| compound | space group | expt. | functional | computed band gap [eV] |
|---|---|---|---|---|
| cadmium germanium phosphide (CdGeP2) | No. 115 | CdGeP2 (I-42d): band gap = 1.8 eV (0 K) | DFT-HSE06 | 0.5 |
| lithium hexafluoroplumbate (Li2PbF6) | No. 148 | - | DFT-HSE06 | 5.3 |
| RbPbBr3 | Pnma | - | r2SCAN+rVV10 | 2.5 |
| KY2SbTe2 | No. 164 | - | DFT-HSE06 | 0.8 |
| Bi2Ge2Te5 | No. 156 | - | DFT-HSE06 | 0.5 |
| LiMgAlF6 | No. 149 | - | DFT-HSE06 | 10.3 |
| KMgP3O9 | No. 146 | - | DFT-r2SCAN | 6.4 |
| Ca2CdSb2 | No. 36 | - | DFT-HSE06 | 0.8 |
| cesium auride oxide (Cs3AuO) | No. 221 | - | r2SCANh | 0.7 |
| KAg3TiTe4 | No. 215 | - | DFT-HSE06 | 2.0 |
| K2BaTiS4 | No. 121 | - | DFT-HSE06 | 3.0 |
| Cs2RbYF6 | No. 14 | - | DFT-r2SCAN | 7.3 |
| RbK2Pt4Tl3 | No. 65 | - | DFT-r2SCAN | 0.0 |
| YAcS3 | Pnma | - | DFT-HSE06 | 1.9 |
| MnI2 | Pnnm | MnI2 (P-3m1): band gap = 4.4 eV (film, 1 layer, scanning tunnelling microscopy and spectroscopy) | DFT-HSE06 | 3.2 |
| NaAgAl2S4 | Pc | - | HSEsol | 3.6 |